First-principles data

compound & space group & case & theory & remark & result & measured \\
\hline
triclinic ordered Ga0.5Al0.5As & P1, no. 1 & Se incorporated on the As sublattice (Se_As) (site 4 of 4), 1-in-16 replacement & r2SCAN & doubtful & substitution energy 0.72 eV & - \\
brookite (TiO2) & - & (010) surface plane, 13.9 Å thick film & PBEsol & - & VBM depth below vacuum 7.57 eV & TiO2 (anatase, I41/amd): ionisation energy = 7.3 eV (valence band maximum relative to vacuum) \\
monoclinic ordered GaTe0.25Se0.75 & Cm, no. 8 & - & MACE-MPA-0+D3(BJ) (machine-learned potential) & - & Voigt–Reuss–Hill shear modulus 19.64 GPa; aggregate Young's modulus Y (VRH) 49.42 GPa; νH 0.258 & - \\
orthorhombic Mo1 Nb1 & Cmmm, no. 65 & (100) surface plane, 9.7 Å thick film & PBE & - & WF 3.75 eV & - \\
orthorhombic ordered Sc0.6In0.4N & Immm, no. 71 & (010) surface plane, 6.9 Å thick film & RPBE & - & calculated VBM–CBM gap 0.92 eV & - \\
NiFe & - & (101) film, about 10 Å thick, with Mn for the outermost Fe & PBE & - & WF 4.57 eV & - \\
orthorhombic C1 Ge1 Si2 & Pmn2_1, no. 31 & (100) surface plane, 5.0 Å thick film & LDA & - & WF 5.04 eV & - \\
trigonal Ag1 Br2 K1 & P-3m1, no. 164 & (10-10) surface plane, 14.7 Å thick film & PW91 & - & calculated VBM–CBM gap 2.25 eV & - \\
MgCu4Sn & F-43m & In substituting for Mg, 1 in 4 & PBEsol & - & substitution energy 0.80 eV & - \\
monoclinic Ge1 N4 Sn1 Zn2 & Pc, no. 7 & Ga incorporated on the Ge sublattice (Ga_Ge), 1-in-4 replacement & PBE & - & lattice parameter a 5.408 angstrom; cell parameter along the b axis 5.717 angstrom; cell parameter along the c axis 8.555 angstrom; average nearest-neighbor distance at the 4-coordinate dopant site 1.958 angstrom; per-atom volume change ΔV/V0 0.235 % & - \\
trigonal ordered Ge0.75Si0.25 & P3m1, no. 156 & (11-20) surface plane, 7.9 Å film with H-terminated surfaces & PBEsol & - & electron affinity (EA) 3.32 eV & - \\
tetragonal Ta1 Te4 & P4/mcc, no. 124 & - & r2SCAN & - & volume 30.3 Å³ per atom & Ta1 Te4 (P4cc): volume = 28.89 Å³/atom (diffraction) \\
monoclinic ordered Hf0.5Zr0.5S3 & Pm, no. 6 & sheet, 1 layer thick & PBE & doubtful & electron affinity (EA) 5.01 eV & - \\
wurtzite ZnSe & P63mc & (10-10) surface, 10.3 Å film & PBE+U & - & VBM depth below vacuum 5.86 eV & ZnSe (phase not stated): ionisation energy = 6.82 eV (photothreshold) \\
wurtzite CdSe & - & (10-10) surface plane, 15.2 Å thick film & HSE06+D3(BJ) & - & VBM depth below vacuum 6.25 eV & CdSe (P63mc): ionisation energy = 6.65 eV \\
cubic Ni1 Pt1 Si1 & F-43m, no. 216 & (110) surface plane, 3.9 Å thick film & LDA & - & WF 5.32 eV & - \\
ilmenite-type NaNbO3 & R-3, no. 148 & - & PBEsol+D3(BJ)-ATM & - & Voigt–Reuss–Hill shear modulus 43.04 GPa; aggregate Young's modulus Y (VRH) 111.4 GPa; elastic stiffness coefficient c11 216.0 GPa; elastic stiffness coefficient c12 108.6 GPa; elastic stiffness coefficient c13 37.29 GPa; elastic stiffness coefficient c33 101.9 GPa & - \\
orthorhombic Al2 N1 P1 & Pmn2_1, no. 31 & - & PBEsol & - & formation energy from the elements -0.79 eV atom⁻¹ & - \\
monoclinic Pt1 Si4 Ti3 & Pm, no. 6 & Sc incorporated on the Ti sublattice (Sc_Ti) (site 3 of 3), 1-in-12 replacement & LDA & - & density of states within about 0.4 eV of the Fermi energy 0.597 states/eV per atom & - \\
Ba3ZrTiSnO9 & Amm2 & - & r2SCAN & doubtful: it includes the strain energy of another functional's geometry & formation energy referenced to the Cmmm phases of Ba3Ti2SnO9 and Ba3Zr2SnO9 2.899 meV atom⁻¹ & - \\
orthorhombic O3 Tl1 V1 & Pbcm, no. 57 & (010) surface plane, 16.4 Å thick film & AM05 & doubtful: it includes the strain energy of another functional's geometry & surface energy γ 0.19 J/m^2 & - \\
alpha-cristobalite SiO2 & - & (001) surface plane, 8.8 Å thick film & HSE06@PBE & - & calculated VBM–CBM gap 5.56 eV & bulk SiO2 (phase not stated): band gap = 9.0 eV (indirect) \\
Sr2HfSnO6 & I4/m & neutral O vacancy (6-fold site), 30-atom cell, from the pure elements & LDA & doubtful: it includes the strain energy of another functional's geometry & formation energy 5.72 eV & - \\
rhombohedral Bi2 Te3 & R-3m, no. 166 & sheet, 1 layer thick & optB86b-vdW & - & VBM depth below vacuum 5.52 eV & Bi2 Te3 (R-3m): ionisation energy = 5.3 eV (photoemission threshold) \\
Al2 Co1 Cu1 & - & (110) film, approx. thickness 10 Å, In instead of the outermost Al & r2SCAN & - & WF 4.26 eV & - \\
trigonal Mg2 Sb2 Yb1 & P-3m1, no. 164 & (0001) surface plane, 14.8 Å thick film & PBEsol & 4f levels left out & VBM depth below vacuum 3.83 eV & - \\
tetragonal Ba2 O6 Sn1 Zr1 & P4/mmm, no. 123 & Sc incorporated on the Ba sublattice (Sc_Ba), 1-in-6 replacement & PBEsol & - & substitution energy 1.77 eV & - \\
NiCuSi & F-43m & - & r2SCAN & - & density of states within about 0.2 eV of the Fermi energy 0.462 states/eV per atom; average Fermi velocity 8.537 10⁵ m/s & - \\
orthorhombic ordered Ta0.75Nb0.25C & Cmmm, no. 65 & neutral Nb-on-Ta antisite (Nb_Ta) (site 1 of 2), 32-atom supercell, elemental reference states & PBEsol & - & formation energy 0.08 eV & - \\
monoclinic O5 Sn1 W1 & Pm, no. 6 & - & rSCAN & doubtful: it includes the strain energy of another functional's geometry & formation energy from the elements -1.97 eV atom⁻¹ & - \\
trigonal Cd1 Mg2 O6 Zn3 & P31m, no. 157 & (10-10) surface plane, 5.0 Å thick film & LDA & doubtful: it includes the strain energy of another functional's geometry & surface energy γ 1.55 J/m^2 & - \\
Al4SbAs3 & P-43m & - & LDA & - & harmonic mean of the directional hole effective masses 0.176 m_e & - \\